Cu4InAu3Sn4 (P4mm, #99), Pd_Au center (site 3 of 3), on 1 of 6 sublattice sites by GGA-PBE → a-axis length 4.272 Å, c lattice constant 12.70 Å, mean distance between the dopant and its 10 nearest neighbours 2.859 Å, relative change in volume per atom -1.069 %
In2BrI (Amm2, #38) by GGA-PBE → a-axis length 4.830 Å, lattice parameter b 4.786 Å, c lattice constant 12.78 Å
W2Re, thin (001)-oriented layer, ~13 Å slab cut parallel to the {110} planes of the cubic parent structure by LDA → a-axis length 3.108 Å, lattice parameter b 4.413 Å, avg. NN distance rNN 2.638 Å, z_max − z_min of the atomic positions 10.81 Å
Ga3YN4 (P-43m, #215), Zn_Y center, on 1 of 4 sublattice sites by GGA-PBEsol → a-axis length 4.643 Å, mean distance between the dopant and its 4 nearest neighbours 2.004 Å, relative change in volume per atom -2.789 %
monoclinic CoAs2 by GGA-PBEsol → a-axis length 5.855 Å, lattice parameter b 5.807 Å, c lattice constant 5.914 Å, mass density 7.687 g/cm³, avg. NN distance rNN 2.310 Å, β angle of the conventional unit cell 116.2 degrees; vs lab value: a = 5.911, b = 5.868, c = 5.959 Å (powder, on the paper's own axes), density = 7.2 g/cm³
NbWMo2Ru2Al2 (P-4m2, #115) by GGA-PBEsol → a-axis length 4.370 Å, c lattice constant 6.199 Å
NbMo2 (Fmmm) by GGA-PBEsol → a-axis length 3.166 Å, lattice parameter b 4.507 Å, c lattice constant 13.39 Å, mass density 9.899 g/cm³, avg. NN distance rNN 2.700 Å, min. internuclear distance 2.673 Å
In4Al2PSb5 (P3m1) by GGA-PBEsol → a-axis length 4.429 Å, c lattice constant 22.00 Å
GeSi3O8 (P-4), Al substituting for Si (site 2 of 2), 1 in 6 by GGA-PBEsol → a-axis length 5.066 Å, c lattice constant 7.547 Å, mean distance between the dopant and its 4 nearest neighbours 1.742 Å, relative change in volume per atom 5.448 %
Pb2FeTaO6 (Fm-3m, #225) by r²SCAN (remark: not the ground state) → a-axis length 8.000 Å
InGa2AsSb2 (I-4m2, #119), Sn_In center, on 1 of 5 sublattice sites by r²SCAN → a-axis length 4.336 Å, c lattice constant 18.55 Å, mean distance between the dopant and its 4 nearest neighbours 2.817 Å, relative change in volume per atom 1.334 %
In3Ga4AlSe8 (P3m1), Hg substituting for Ga (site 1 of 4), 8.33% Hg by PBE+D3(BJ) → a-axis length 3.884 Å, c lattice constant 32.14 Å, mean distance between the dopant and its 4 nearest neighbours 2.699 Å, relative change in volume per atom 0.201 %
ZrTaTe4 (P-3m1), Br substituting for Te (next to 3 Zr), 25% Br by rev-vdW-DF2 → a-axis length 3.718 Å, mean distance between the dopant and its 3 nearest neighbours 2.800 Å, relative change in volume per atom -2.596 %
ZnV2O6 (C2, #5), Mo_V center, on 1 of 8 sublattice sites by GGA-PBE → a-axis length 10.32 Å, lattice parameter b 3.690 Å, c lattice constant 6.874 Å, mean distance between the dopant and its 2 nearest neighbours 1.756 Å, relative change in volume per atom 1.593 %
Nb3WSi8 (Immm, #71) by GGA-PBE → a-axis length 4.623 Å, lattice parameter b 8.146 Å, c lattice constant 9.250 Å
InGaSe2 (P-3m1, #164) by PBE+D3(BJ) → a-axis length 3.894 Å, c lattice constant 16.41 Å, mass density 5.279 g/cm³, avg. NN distance rNN 2.572 Å, mean layer spacing 8.203 Å
In2GaSe3 (P1, #1) by r2SCAN+D3(BJ) → a-axis length 6.809 Å, lattice parameter b 6.811 Å, c lattice constant 8.616 Å
NiP2O6 (C2/c, #15) by r²SCAN → a-axis length 11.59 Å, lattice parameter b 8.204 Å, c lattice constant 9.840 Å
Pb3S2Se (P-1, #2), P_S center (site 3 of 3), on 1 of 12 sublattice sites by r²SCAN → a-axis length 4.274 Å, lattice parameter b 8.515 Å, c lattice constant 9.525 Å, mean distance between the dopant and its 6 nearest neighbours 2.916 Å, relative change in volume per atom -0.838 %
Ga3Al2As5 (R3m, #160), Se_As center (site 1 of 5), on 1 of 20 sublattice sites by GGA-PBEsol → a-axis length 4.035 Å, c lattice constant 48.76 Å, mean distance between the dopant and its 4 nearest neighbours 2.562 Å, relative change in volume per atom 0.770 %
GaAlNAs (R3m, #160) by GGA-PBEsol → a-axis length 3.501 Å, c lattice constant 18.11 Å, mass density 4.812 g/cm³, avg. NN distance rNN 2.087 Å, min. internuclear distance 1.975 Å
MnCuInAl (P4mm, #99) by GGA-PBE → a-axis length 2.976 Å, c lattice constant 6.896 Å, mass density 7.077 g/cm³, avg. NN distance rNN 2.652 Å, min. internuclear distance 2.578 Å
Cd2Zn3O5 (Cm), N substituting for O (site 2 of 5), 1 in 15 by GGA-PBE → a-axis length 11.45 Å, lattice parameter b 3.363 Å, c lattice constant 8.412 Å, mean distance between the dopant and its 4 nearest neighbours 2.104 Å, relative change in volume per atom 0.052 %
Fe3Co2Ni (P4/mmm, #123), Cu_Fe center (8-fold site), biaxial ε∥ = -3% on (001), 8.33% Cu by GGA-PBE → a-axis length 2.780 Å, c lattice constant 8.886 Å, mean distance between the dopant and its 8 nearest neighbours 2.484 Å, relative change in volume per atom -0.563 %
SnGeSi (P3m1, #156) by r²SCAN → a-axis length 4.173 Å, c lattice constant 10.24 Å
ZrO2 (P4_2/nmc, #137) by GGA-PBEsol → a-axis length 3.584 Å, c lattice constant 5.177 Å, mass density 6.152 g/cm³, avg. NN distance rNN 2.074 Å, min. internuclear distance 2.074 Å; vs lab value: a = 5.11 Å (tetragonal, face-centred fluorite-type cell), density = 6.1 g/cm³ (tetragonal, high-temperature form)
cubic Laves phase HfZn2 by GGA-PBEsol → a-axis length 7.226 Å; vs lab value: a = 7.32 Å (experimental value quoted from Drašner and Blažina)
Ga2CO (R3m, #160) by GGA-PBEsol → a-axis length 3.292 Å, c lattice constant 15.76 Å
Ge5Si (P3m1, #156) by GGA-PBEsol → a-axis length 3.991 Å, c lattice constant 9.761 Å
MgCd2Zn3O6 (P3m1, #156) by GGA-PBE → a-axis length 3.383 Å, c lattice constant 16.72 Å
LaRu3Si2 (P6/mmm, #191), Sb_Si center, with 25% antimony by GGA-PBEsol → a-axis length 5.707 Å, c lattice constant 3.634 Å, mean distance between the dopant and its 6 nearest neighbours 2.579 Å, relative change in volume per atom 4.724 %
SrCd2As2 (P-3m1, #164), La_Sr center, at a (0001) biaxial strain of +1.2% (ordered structure's axes), site fraction 1/6 by GGA-PBEsol → a-axis length 4.495 Å, c lattice constant 7.207 Å, mean distance between the dopant and its 6 nearest neighbours 3.099 Å, relative change in volume per atom -0.920 %